DFT results

crystal, symmetry, functional, theoretical bandgap [eV], expt.
SrZn2P2, P-3m1, evGW0, 1.62, "optical gap 1.7 eV (an indirect gap, at an unstated temperature, from a diffuse-reflectance Tauc plot, on a powder)"
ScTaRu2, Fm-3m, DFT-HSE06, 0.00, -
LiAsO2, Pca21, DFT-HSE06, 5.17, -
MgZr2I6, P-3m1, DFT-HSE06, 1.10, -
Ba3W2O9, R-3c, DFT-r2SCAN, 3.93, -
ScSiTe3, R-3, DFT-HSE06, 1.22, -
RbAl2F7, P4/mmm, DFT-HSE06, 8.07, -
CsNiSb3, P63/mmc, r²SCAN+rVV10, 0.00, -
Sr2CuFeO4, P4/mmm, r²SCAN+rVV10, 1.00, -
Li3GaBr4, Pm-3m, DFT-HSE06, 1.07, -
AgInSn2S6, C2/m, DFT-HSE06, 2.14, -
LiCaF3, Cmcm, r²SCAN+rVV10, 8.14, -